Compound & Space group & Case & Theory & Remark & Volume [Å³ per atom] & experimental value \\
\hline
Ga2PAs & F-43m & - & GFN1-xTB (tight binding) & - & 23.2 & - \\
SrTl intermetallic & Pm-3m & (001)-plane biaxial strain: +2.4% & r²SCAN & - & 34.5 & unstrained SrTl (Pm-3m): volume 32.58 Å³/atom (diffraction) \\
Ga5P3As2 & R3m & uniaxial strain ∥ [1-100]: -4.5% & GGA-PBE & - & 21.4 & - \\
CoTi intermetallic & Pm-3m & - & r²SCAN & - & 13.3 & - \\
TaNbRu6 intermetallic & P4/mmm & - & PET-OMAD-S (machine-learned potential) & - & 14.3 & - \\
vanadium tantalum niobium sulfide (VTa2NbS8) & Pmmm & - & GGA-PBEsol & - & 19.1 & - \\
TiReS3Te & P3m1 & - & PBE+D3(BJ) & - & 19.7 & - \\
Al3B3N5As & P3m1 & - & rev-vdW-DF2 & - & 12.9 & - \\
MgCd3S2Se2 & P3m1 & - & PET-OMAD-S (machine-learned potential) & - & 25.9 & - \\
Cd4Te3S & Cm & - & r²SCAN & - & 32.6 & - \\
gallium aluminum oxide (Ga3AlO6) & Cm & uniaxial strain ∥ [010]: +1% & PET-MAD-S 1.6 (machine-learned potential) & - & 10.3 & - \\
VFeSb & F-43m & - & MACE-MPA-0 (machine-learned potential) & - & 16.2 & - \\
WMo6C7 & P-6m2 & at 6 GPa & GGA-PBE & - & 10.3 & - \\
TiSiC2 & P3m1 & -0.8% biaxial strain in the (0001) plane & GGA-PBEsol & - & 11.4 & - \\
Mo3Pt intermetallic & Pm-3m & - & PW91 & - & 15.6 & Mo3Pt (Pm-3n): volume 15.50 Å³/atom (diffraction) \\
silicon carbide (SiC) & Amm2 & - & GGA-PBE & - & 11.2 & SiC (24-layer polytype, R3m): volume 10.37 Å³/atom (diffraction) \\
K2NiF4-type dicalcium silicate & I4/mmm & - & MACE-MPA-0 (machine-learned potential) & - & 10.9 & Ca2SiO4 (P21/c): volume 14.02 Å³/atom (298 K, diffraction) \\
wurtzite zinc telluride & - & (0001)-plane biaxial strain: +0.8% & bond-order (force field) & - & 27.7 & unstrained ZnTe (P63mc): volume 27.59 Å³/atom (diffraction) \\
NaCl-type hafnium carbide & - & (001)-plane biaxial strain: -1% & GGA-PBEsol & - & 12.0 & - \\
InGaPAs & P3m1 & under an applied pressure of 3 GPa & GGA-PBEsol & - & 23.0 & - \\
cubic perovskite potassium manganese fluoride & - & - & r²SCAN & - & 14.6 & volume 14.65 Å³/atom (293 K, diffraction) \\
hafnium tungsten telluride (HfWTe8) & P422 & - & PET-OMat-S (machine-learned potential) & - & 30.3 & - \\
SnSi5C6 & P3m1 & uniaxial strain ∥ [0001]: +4.5% & GFN1-xTB (tight binding) & - & 12.0 & - \\
Ba2CrReO6 & Fm-3m & - & SevenNet-l3i5 (machine-learned potential) & - & 13.4 & - \\
fcc gold & - & under an applied pressure of 7.5 GPa & EAM (force field) & - & 17.1 & Au (Fm-3m) at ambient pressure: volume 16.88 Å³/atom (293 K, diffraction) \\
CaPd5 intermetallic & P6/mmm & - & PET-OMat-S (machine-learned potential) & - & 18.4 & volume 16.15 Å³/atom (diffraction) \\
TeSe5 & C2 & - & GGA-PBEsol & - & 25.4 & - \\
gold(I) iodide (AuI) & P42/ncm & - & r2SCAN+rVV10 & - & 32.2 & volume 32.48 Å³/atom (diffraction) \\
ZnSiN2 & P21/c & -1% biaxial strain in the (001) plane & LDA & - & 10.4 & - \\
cobalt niobium molybdenum oxide (CoNbMo2O10) & P4mm & - & GGA-PBE & doubtful & 14.5 & - \\
HfSnS2Se2 & P3m1 & (0001)-plane biaxial strain: -3.6% & PBE+D3(BJ) & - & 22.3 & - \\
Cr4ZnSiC2 & P-6m2 & (0001)-plane biaxial strain: +1.6% & GGA-PBEsol & - & 10.7 & - \\